Zr3C2 (R3m, no. 160) | SCAN | heat of formation: -0.86 eV/atom
Ba (Im-3m) | PET-OMAD-S (machine-learned potential) | cell volume per atom: 58.4 Å³/atom; vs lab value: volume 63.44 Å³/atom (300 K, diffraction)
WMoS3Se (P3m1), -3% biaxial strain in the (0001) plane | PBE+D3(BJ) | strain along the (0001) plane normal: 1.087 %
PbGa2Te4 (I-4m2, no. 119) | rVV10+SOC | density of states within about 0.2 eV of the Fermi energy: 0.687 states/eV per atom
Pt2PdNiSi4 (Pm, no. 6), (001) biaxial strain, ε∥ = +1.5%, ε⊥ = 0 | DFT (PBEsol) | mean NN distance: 2.389 Å | smallest first-neighbour distance of palladium: 2.424 Å | distance from Pd to its farthest first-shell neighbor: 2.890 Å
HfSnGeSi3N8 (Pm, no. 6) | WC | calculated lowest direct band-gap energy E_dir: 2.014 eV
MgZnO2 (I-42d, no. 122), (100) in-plane biaxial strain of +0.5% | HSE06@PBE | calculated energy band gap: 3.79 eV; vs lab value: Mg0.5Zn0.5O (alloy): band gap 4.5 eV (film, metastable solid solution)
Mg3SiSe (P3m1, no. 156) | DFT (PBEsol) | density of states within about 0.2 eV of the Fermi energy: 0.050 states/eV per atom
Zr2S2SeTe (P3m1, no. 156) | PET-OMat-S (machine-learned potential) (remark: doubtful: it includes the strain energy of another functional's geometry) | heat of formation: -1.31 eV/atom
Ga3Al2As5 (Imm2, no. 44) | DFT (PBEsol) | mass per unit volume: 4.643 g/cm3 | mean NN distance: 2.454 Å | a-axis lattice constant: 4.016 Å | lattice parameter b: 20.06 Å | unit cell dimension c: 5.664 Å | ⟨dNN⟩ (As site, 4-fold coordination): 2.456 Å
SnMgTiTe4 (R3m, no. 160) | rVV10 | density of states within about 0.2 eV of the Fermi energy: 0.498 states/eV per atom | spin polarization P close to the Fermi level: 55.33 % | highest spin magnetic moment among all atomic sites: 0.366 μB
MgZnGe2O6 (R3, no. 146) | r2SCAN meta-GGA | Debye temperature from elastic constants: 617.2 K
Ca2PH (P-6m2, no. 187), at 6 gigapascals | DFT (PBEsol) | cell volume per atom: 23.1 Å³/atom
CsCl-type CsI (Pm-3m, no. 221) | HSE06@PBE | calculated energy band gap: 4.68 eV; vs lab value: band gap 6.2 eV
RuB4 (Pnnm, no. 58), at 6 gigapascals | DFT (PBE) | calculated energy band gap: 0.00 eV
InGaZnO4 (R3m, no. 160), (0001) in-plane biaxial strain of -1.5% | PET-OMAD-S+D3(BJ) (machine-learned potential) | E_strained − E_unstrained: 4.614 meV atom⁻¹ | average in-plane stress (tensile positive): -4.421 GPa
γ-Co2SiO4, (001) in-plane biaxial strain of -3% | SevenNet-l3i5 (machine-learned potential) | E_strained − E_unstrained: 6.453 meV atom⁻¹ | average in-plane stress (tensile positive): -5.966 GPa
TaSbO5 (Cmmm, no. 65) | PBE0@PBE | calculated lowest direct band-gap energy E_dir: 2.618 eV
CuWMoAl (F-43m) | DFT-LDA | cell volume per atom: 14.0 Å³/atom
Mg2CdZnS4 (Pm, no. 6), (010) in-plane biaxial strain of +2.25% | PET-OMAD-S (machine-learned potential) | E_strained − E_unstrained: 7.087 meV atom⁻¹ | average in-plane stress (tensile positive): 2.251 GPa
Co3Pd2Si10 (C2/m, no. 12), in the unit cell of Co3Ni2Si10 | DFT (PBE) | density of states within about 0.4 eV of the Fermi energy: 0.197 states/eV per atom
Ta3NbO10 (Pm, no. 6), (001) in-plane biaxial strain of -2.4% | DFT (PBEsol) | hole effective mass mh* harmonically averaged over directions: 1.900 m_0 | E_strained − E_unstrained: 13.48 meV atom⁻¹ | average in-plane stress (tensile positive): -5.523 GPa
Al4AsSb3 (R3m, no. 160), (0001) in-plane biaxial strain of +2% | DFT (PBE) | E_strained − E_unstrained: 7.923 meV atom⁻¹ | average in-plane stress (tensile positive): 2.148 GPa
MgZnW2O8 (P2, no. 3) | DFT (PBE) | B0: 136 GPa